Calculated properties

Crystal & Symmetry & Theory & Longitudinal speed of sound in a polycrystal [km/s] & Transverse speed of sound in a polycrystal [km/s] & Elastic Debye temperature [K] & measured \\
\hline
Ca6HfS8 & Fm-3m & PET-OMAD-S (machine-learned potential) & 5.529 & 3.169 & 367.2 & - \\
LiCa2Y3S6 & C2/m & HSE06 & 6.092 & 3.615 & 430.0 & - \\
ordered Zr0.5Ti1.5B & Cm & PBEsol & 7.175 & 4.137 & 572.6 & - \\
HfIrSn & F-43m & PET-OMat-S (machine-learned potential) & 3.590 & 1.234 & 150.2 & - \\
Co2Cu5 & Immm & PBEsol & 5.433 & 2.722 & 408.0 & - \\
Na4NiPtSe4 & Cm & PBEsol & 3.305 & 1.680 & 201.1 & - \\
MoPd12 & Im-3 & MEAM (force field) & 4.585 & 2.001 & 270.2 & - \\
TaNb2Si4Ge2 & P1 & PBEsol & 6.864 & 4.227 & 565.0 & - \\
Cs2K2Mg4SbAs3 & I4mm & PBEsol & 3.325 & 1.957 & 207.7 & - \\
In2GaAl2B3P8 & P222 & MACE-MPA-0 (machine-learned potential) & 6.094 & 3.196 & 403.8 & - \\
CaYIr & F-43m & PET-MAD-S 1.6+D3(BJ) (machine-learned potential) & 3.427 & 1.244 & 142.9 & - \\
TaV2Rh3Ni6 & C2/m & PBEsol & 6.239 & 3.396 & 492.2 & - \\
InNiBi & F-43m & MACE-MPA-0 (machine-learned potential) & 3.283 & 1.669 & 197.3 & - \\
SnSi7GeC & Cm & r2SCAN & 7.237 & 4.305 & 529.4 & - \\
ordered Sn2.5Ge0.5N4 & R-3m & r2SCAN & 6.837 & 3.906 & 554.0 & - \\
Sr4Cu4BiSb3 & Imm2 & PBEsol & 3.935 & 2.335 & 261.4 & - \\
CoPdNi2 & P-6m2 & PBEsol & 5.715 & 2.851 & 420.0 & - \\
Au4Cu2Li2Zn & C2/m & PBEsol & 3.518 & 1.599 & 220.2 & - \\
Cs2Rb2AgAuP2 & C2 & PBEsol & 2.461 & 1.240 & 130.7 & - \\
Cs2KIrF6 & Fm-3m & PET-MAD-S 1.6 (machine-learned potential) & 3.459 & 1.939 & 241.4 & - \\
AgAl2In3Se8 & P-4 & PBEsol & 3.290 & 1.794 & 200.7 & - \\
HfZr2AlN & Cmcm & PBEsol & 5.910 & 3.470 & 446.6 & - \\
HfZr2Cr2N5 & C2/m & r2SCAN & 7.268 & 4.243 & 630.4 & - \\
half-Heusler ZrNiGe & F-43m & PBE0 & 6.106 & 3.526 & 456.8 & - \\
cubic KTaO3 & - & LDA & 7.526 & 4.388 & 627.7 & Debye temperature 311 K (single crystal) \\
Y6In2N & Fm-3m & PET-OMat-S (machine-learned potential) & 4.536 & 2.684 & 300.4 & - \\
Nb2ZrVB3 & Cm & PBEsol & 6.936 & 3.916 & 547.2 & - \\
SnS2 & Fd-3m & PBEsol & 4.202 & 2.487 & 287.9 & - \\
Fe13Co2Ir & P4/mmm & r2SCAN & 5.896 & 3.158 & 460.8 & - \\
CrIrAl2 & Fm-3m & PET-OMat-S (machine-learned potential) & 5.525 & 3.085 & 425.6 & - \\
ordered Mo0.5W0.5Rh2 & P-1 & PBEsol & 6.193 & 3.423 & 470.9 & - \\
beta-Mn-type Pd3Ag2S & - & PET-OMAD-S (machine-learned potential) & 4.108 & 1.753 & 236.6 & Debye temperature 230 K (single crystal, calorimetric, T^3 term of low-temperature heat capacity in 1 T) \\